Na2BiSbO6 in No. 146 was studied in GW (G0W0 from PBE), where its computed band gap equals 3.28 eV.

Within PBEsol+U, SrPbTi2O6 in I-42m (+2.25% biaxial strain in the (110) plane, other dimensions held) is found to have a computed band gap of 2.04 eV. Experiment gives Pb0.5Sr0.5TiO3 (alloy) an optical gap of 3.55 eV (film).

inverse perovskite Ba3PbO was studied in revPBE, where its computed band gap equals 0.00 eV.

BiPb2TaO6 in No. 25 was studied in DFT (r2SCAN), where its volume equals 16.9 Å³/atom.

Within rev-vdW-DF2, PbSiCSn in No. 160 is found to have a density of states within about 0.2 eV of the Fermi level of 0.376 states/eV per atom and a mean Fermi velocity of 7.980 10⁵ m/s.

Within PW91, MnZnAl4Te8 in No. 5 is found to have a largest spin moment on one atom of 4.529 μB.

NaCl-type AgI (+1.6% (001) biaxial strain) was studied in PBE+D3, where its computed smallest direct gap equals 2.464 eV. As measured, unstrained AgI (wurtzite, P63mc) has a band gap of 2.8 eV (300 K).

Within DFT (LDA), 2H-WSe2 in P63/mmc is found to have a hole mass (harmonic mean over directions) of 0.911 m_e. As measured, WSe2 (1H monolayer, P63/mmc) has a hole mass of 0.42 m_e (monolayer, doped, scanning SET compressibility).

Within B3LYP, KCdSb in No. 129 (-3% (001) biaxial strain) is found to have a computed smallest direct gap of 0.907 eV.

InGaAlP3 in No. 156 (at the lattice parameters of InGaAlAs3) was studied in DFT (PBEsol), where its mean distance to the nearest neighbour equals 2.490 Å and its mean distance from the P site to its 4 nearest neighbours equals 2.519 Å.

Ni3Sn2Bi2 in Cm (+2% uniaxial strain along [100]) was studied in DFT (PBEsol), where its density of states within about 0.2 eV of the Fermi level equals 0.453 states/eV per atom, its energy relative to the unstrained cell equals 2.732 meV/atom and its uniaxial stress, positive in tension equals 2.297 GPa.

Within r2SCAN+D3(BJ), Td-WTe2 (uniaxial strain ε = -1% along [010]) is found to have a computed band gap of 0.00 eV. In experiments on WTe2 (1T' monolayer, Pmn21), the band gap is 0.06 eV (monolayer, film, doped, ARPES).